DFT results

Q: What does PBEsol give for Ca2Cu3Sn in R-3m?
A: The volume is 19 Å³ per atom.

Task: estimate the SG4 result for rutile GeO2 in P42/mnm (+2% uniaxial strain along [001]).
Answer: volume 9 Å³ per atom
Measurements on unstrained GeO2 (P42/mnm) find a volume of 9.23 Å³/atom (diffraction).

Q: What does PBEsol give for LiScNiSi in F-43m (+2.4% biaxial strain parallel to (001))?
A: The volume is 13 Å³ per atom.

Q: What does HSE06 give for CuYGe in P63mc?
A: The volume is 19 Å³ per atom.